Calculated properties

Se in Cmmm, No. 65 by PBE -> cell volume per atom 22.7 A^3/atom [observed: Se (P21/c): volume = 29.25 Å³/atom (150 K, diffraction)]
CoNiGeSi in Pmc21, No. 26 by PBEsol -> cell volume per atom 12.3 A^3/atom
GaAs by PBE -> cell volume per atom 23.7 A^3/atom [observed: volume = 22.59 Å³/atom (diffraction)]
ZnTe by PBE+D3 -> cell volume per atom 28.9 A^3/atom [observed: volume = 28.22 Å³/atom (diffraction)]
NbW3S4Se4 in Cm, No. 8 by GFN1-xTB (tight binding) -> cell volume per atom 17.6 A^3/atom
L10 NiFe by PBEsol -> cell volume per atom 10.8 A^3/atom [observed: volume = 11.49 Å³/atom (diffraction)]
Ge by LDA -> cell volume per atom 22.8 A^3/atom [observed: volume = 22.63 Å³/atom (diffraction)]
MgIn2Sn in Cmmm, No. 65 by PBEsol -> cell volume per atom 24.7 A^3/atom
Cd2SeS in P-4m2, No. 115 by PBE+D3 -> cell volume per atom 26.6 A^3/atom
GeSc2SeTe3 in Imm2, No. 44 by PET-OMat-S (machine-learned potential) -> cell volume per atom 28.2 A^3/atom
SnSb2Se2Te2 in Cm, No. 8 by rVV10 -> cell volume per atom 31.3 A^3/atom
SrCaGe in Pnma by vdW-DF-C09 -> cell volume per atom 29.7 A^3/atom [observed: volume = 30.77 Å³/atom (diffraction)]
AgCu2Sn in P21/m, No. 11 by PET-OMAD-S (machine-learned potential) -> cell volume per atom 15.3 A^3/atom
SiGe3N4O2 in P1, No. 1 by PBE -> cell volume per atom 13.7 A^3/atom
w-BN in P63mc by r²SCAN -> cell volume per atom 5.9 A^3/atom [observed: BN (F-43m): volume = 5.91 Å³/atom (diffraction)]
Sn3PbSe2S2 in P4/mmm, No. 123 by LDA -> cell volume per atom 24.7 A^3/atom
CsPt2Se3 in R-3m by PET-MAD-S 1.6 (machine-learned potential) -> cell volume per atom 28.7 A^3/atom
PdSeS in P21/c by PBEsol -> cell volume per atom 20.2 A^3/atom
Mn8Ru4SiGe3 in P-43m, No. 215 by SevenNet-l3i5 (machine-learned potential) -> cell volume per atom 12.7 A^3/atom
W2Mo in P-3m1, No. 164 by PBEsol -> cell volume per atom 15.6 A^3/atom
CoNiSi2 in Pmn21, No. 31 by MACE-MPA-0 (machine-learned potential) -> cell volume per atom 11.8 A^3/atom
Cu3Sn in Pmmn, No. 59 by PBEsol -> cell volume per atom 14.0 A^3/atom [observed: volume = 14.05 Å³/atom (diffraction)]
TaW3Mo2 in Amm2 by EAM (force field) -> cell volume per atom 16.1 A^3/atom
Si2GeC in P-4m2, No. 115 by PBEsol -> cell volume per atom 15.0 A^3/atom
InGa2Al3P6 in Cm, No. 8 by PBEsol -> cell volume per atom 21.1 A^3/atom
NiTi martensite by PBEsol -> cell volume per atom 13.2 A^3/atom [observed: volume = 13.64 Å³/atom (diffraction)]
alpha-PbO in P4/nmm, No. 129 by r2SCAN+rVV10 -> cell volume per atom 19.7 A^3/atom [observed: volume = 19.83 Å³/atom (295 K, diffraction)]
orthorhombic perovskite YScO3 by PBE -> cell volume per atom 12.5 A^3/atom
rock-salt AgBr in Fm-3m by PBEsol -> cell volume per atom 22.8 A^3/atom [observed: volume = 24.07 Å³/atom (diffraction)]
YLuV2O8 in I-4, No. 82 by PBE -> cell volume per atom 11.9 A^3/atom
Al2PSb in P3m1 by PET-OMat-S (machine-learned potential) -> cell volume per atom 25.3 A^3/atom
chalcopyrite CdGeAs2 by PBEsol -> cell volume per atom 25.0 A^3/atom